| Compound | Space group | System | Theory | Volume [Å³/atom] | lab value |
|---|---|---|---|---|---|
| tetragonal Na2MoO4 | I-42d, No. 122 | - | r2SCAN | 16.7 | Na2MoO4 (Fd-3m): volume 13.50 Å³/atom (298 K, diffraction) |
| orthorhombic CsAu2As | Imma, No. 74 | - | r2SCAN | 38.1 | - |
| TaMnGe | Pnma | - | r2SCAN | 14.7 | - |
| monoclinic Ti2O2(BO3) | C2/c, No. 15 | - | PBE | 9.9 | - |
| monoclinic Cu2CrO5 | C2/c, No. 15 | - | r2SCAN | 11.4 | - |
| monoclinic AlTiTaO6 | Cm, No. 8 | - | r2SCAN | 11.0 | - |
| YNi2Zn7 | Cmmm | no spin | r2SCAN | 14.5 | - |
| triclinic Ni2(OH)4·H2O | P1, No. 1 | - | r²SCAN+rVV10 | 8.8 | - |
| tetragonal Ta2OsB2 | P4/mbm, No. 127 | - | PBE | 12.0 | - |
| tetragonal Zr5Nb11N4 | P4mm, No. 99 | - | r2SCAN | 16.0 | - |
| trigonal ZrTi3Sb2 | P-3m1, No. 164 | - | r2SCAN | 19.2 | - |
| tetragonal PbEuTe2 | P4/mmm, No. 123 | - | r²SCAN+rVV10 | 34.6 | - |
| monoclinic Y4Mg3Co2 | P2/m, No. 10 | - | r2SCAN | 24.3 | - |
| tetragonal CsFeO | I4/mmm, No. 139 | - | r²SCAN+U | 26.6 | - |
| tetragonal AgCuHgI4 | I-4, No. 82 | - | r²SCAN+rVV10 | 34.1 | - |
| tetragonal NiHf2O5 | I4/m, No. 87 | - | PBE | 10.8 | - |
| K4BeP2 | R-3m | - | HSEsol | 31.3 | volume 32.36 Å³/atom (diffraction) |
| monoclinic Pb2MgWO6 | C2, No. 5 | - | r2SCAN | 12.8 | Pb2MgWO6 (Pnma): volume 12.90 Å³/atom (diffraction) |
| orthorhombic NiIn2S4 | Imma, No. 74 | - | r2SCAN | 20.9 | - |
| orthorhombic TcAlB | Cmcm, No. 63 | - | r2SCAN | 11.1 | - |
| monoclinic (NH4)2B4O7·H2O | C2, No. 5 | - | r2SCAN | 9.4 | - |
| monoclinic TaI3Br | C2, No. 5 | - | r²SCAN+rVV10 | 34.9 | - |
| rhombohedral CeCoF6 | R-3, No. 148 | - | r²SCAN+U | 15.8 | - |
| KCu3S3 | C2/m | - | r²SCAN+rVV10 | 19.9 | - |